Crystal, Symmetry, Case, Method, Remark, Highest phonon wavenumber at q = 0 (without LO–TO splitting) [cm⁻¹], observed
rhombohedral Al2AsSb, R3m, -, DFT (PBE), without LO-TO splitting, 347, -
tetragonal Zr2N2O, I4/mmm, at 4.5 GPa, PET-MAD-S 1.6 (machine-learned potential), without LO-TO splitting, 773, -
NaCl, -, on the lattice of AgCl, DFT (r2SCAN), without LO-TO splitting, 196, "NaCl (Fm-3m): highest zone-centre phonon = 164 cm⁻¹ (film, far-infrared transmission)"
L10 NiCu, -, "+4.5% biaxial strain in the (100) plane, other dimensions held", PET-OMAD-S (machine-learned potential), without LO-TO splitting, 233, -
monoclinic TaTi3Ge4Si4, C2, -, PET-OMat-S (machine-learned potential), without LO-TO splitting, 387, -
orthorhombic Hf2VNbO8, Pmm2, -, PET-OMat-S (machine-learned potential), without LO-TO splitting, 686, -
beta-Sn3N4, P6_3/m, -, PET-MAD-S 1.6 (machine-learned potential), without LO-TO splitting, 755, -
trigonal MgZnTe2, P3m1, "+4.5% biaxial strain in the (11-20) plane, other dimensions held", DFT (PBEsol), without LO-TO splitting, 228, -
trigonal Al3As2P, P3m1, -, PET-MAD-S 1.6+D3(BJ) (machine-learned potential), without LO-TO splitting, 437, -
PbSnSTe, Pmm2, -, MACE-MPA-0 (machine-learned potential), without LO-TO splitting, 177, -
Zr2CN, P4/mmm, +1.5% uniaxial strain along [100], PET-MAD-S 1.6 (machine-learned potential), without LO-TO splitting, 482, -
orthorhombic VWCN, Pmm2, -, DFT (PBE), without LO-TO splitting, 668, -
rhombohedral Pb2ZrTiO6, R3m, -, DFT (PBE), without LO-TO splitting, 766, -
orthorhombic NiSi, Pmmn, -, DFT (r2SCAN), without LO-TO splitting, 422, "NiSi (Pnma): highest zone-centre phonon = 398 cm⁻¹ (film, Raman scattering at room temperature)"
orthorhombic Ge5Si, Imm2, +0.5% biaxial strain in the (001) plane, Tersoff (force field), without LO-TO splitting, 425, -
monoclinic Fe2MnPtB4, Pm, -, MACE-MPA-0 (machine-learned potential), without LO-TO splitting, 617, -
tetragonal Cd2HgS3, I-4m2, -1% biaxial strain in the (001) plane, DFT (r2SCAN), without LO-TO splitting, 287, -
tetragonal KMgP, P4/nmm, -4.5% biaxial strain in the (110) plane, DFT (PBEsol), without LO-TO splitting, 355, -
ZnGeO3, R-3, on the lattice of ZnSnO3, PET-MAD-S 1.6 (machine-learned potential), without LO-TO splitting, 613, -
hexagonal Ba2Ag2CTe, P-6m2, -, PET-OMAD-S (machine-learned potential), without LO-TO splitting, 208, -
hexagonal RbLi4La, P6/mmm, -, DFT (PBEsol), without LO-TO splitting, 309, -
GaAs, -, +1% uniaxial strain along [111], bond-order (force field), without LO-TO splitting, 304, unstrained GaAs (F-43m): highest zone-centre phonon = 269 cm⁻¹ (far-infrared ellipsometry)
trigonal Mg3STe2, P3m1, -, DFT (PBEsol), without LO-TO splitting, 354, -
1T-TaSe2, -, -3% biaxial strain in the (0001) plane, PBE+D3(BJ), without LO-TO splitting, 279, -
rock-salt SrSe, Fm-3m, -, DFT (PBE), without LO-TO splitting, 128, zone-centre TO phonon = 141 cm⁻¹
hexagonal Al2SeS, P-6m2, -, PBE+D3(BJ), without LO-TO splitting, 484, -
tetragonal Sr2AsF, P4/mmm, -3% biaxial strain in the (001) plane, DFT-LDA, without LO-TO splitting, 326, -
B2 AuZn, Pm-3m, -3.6% biaxial strain in the (001) plane, DFT (r2SCAN), without LO-TO splitting, 149, -
orthorhombic TaVMo2P4, Pmm2, -, PET-OMat-S (machine-learned potential), without LO-TO splitting, 413, -
trigonal Hg2SSe, P3m1, -, Stillinger-Weber (force field), without LO-TO splitting, 341, -
c-BAs, -, +1.12% shear strain between [110] and [001], DFT (PBEsol), without LO-TO splitting, 697, "unstrained BAs (zinc blende, F-43m): highest zone-centre phonon = 697.7 cm⁻¹ (single crystal, Raman spectroscopy)"
TiCoCu, Imma, -, PET-OMat-S (machine-learned potential), without LO-TO splitting, 386, -